Computed values

1. RhAs3 (space group Im-3, #204): B3LYP bulk modulus B 113 GPa [lab value: bulk modulus 130 GPa (skutterudite)]
2. CoBr2 (space group P-3m1, #164): MS2, Reuss's bound, as under hydrostatic pressure bulk modulus B 6 GPa [lab value: bulk modulus 24.9 GPa]
3. ZrGeO4 (space group I41/a), on the r2SCAN structure: AFQMC, under hydrostatic pressure (remark: in a supercell of 12 atoms, carried to the infinite crystal by the RPA) bulk modulus B 240 GPa [lab value: bulk modulus 238 GPa]
4. LiF: MS2 bulk modulus B 78 GPa [lab value: bulk modulus 66.5 GPa (isothermal, static compression)]
5. zinc-blende BN: rVV10 bulk modulus B 361 GPa [lab value: bulk modulus 398.6 GPa (c-BN)]
6. PrFe4P12 (space group Im-3): DFT-HSE06 bulk modulus B 169 GPa
7. Mo2BC (space group Cmcm, #63): DFT-PBE bulk modulus B 318 GPa
8. CoCO3 (space group R-3c, #167): DFT-PBEsol bulk modulus B 128 GPa [lab value: bulk modulus 125 GPa (calcite structure, powder, 300 K, high-pressure energy-dispersive XRD)]
9. CsTi3Bi5 (space group P6/mmm): r2SCAN+rVV10, Reuss's bound at 300 K bulk modulus B 20 GPa
10. ZnAl2O4 spinel (space group Fd-3m, #227): DFT-r2SCAN bulk modulus B 213 GPa [lab value: bulk modulus 201.7 GPa (gahnite, powder, isothermal, third-order Birch-Murnaghan, unusually high K' = 7.62)]
11. TbPO4 (space group I41/amd, #141): RPBE, under hydrostatic pressure bulk modulus B 110 GPa
12. scheelite-type PbMoO4: MS2 bulk modulus B 75 GPa [lab value: bulk modulus 72 GPa]
13. rock-salt ZrC (space group Fm-3m): DFT-PBE bulk modulus B 223 GPa [lab value: bulk modulus 209 GPa (ultrasonic)]
14. MnSiO3 clinopyroxene: vdW-DF-cx bulk modulus B 84 GPa [lab value: bulk modulus 102 GPa (clinopyroxene P21/c)]
15. rutile GeO2 (space group P42/mnm, #136): PBE, Reuss's bound, as under hydrostatic pressure bulk modulus B 194 GPa [lab value: bulk modulus 258 GPa (rutile, K' assumed 7)]
16. huntite-type GdFe3(BO3)4: r2SCAN+D4 bulk modulus B 183 GPa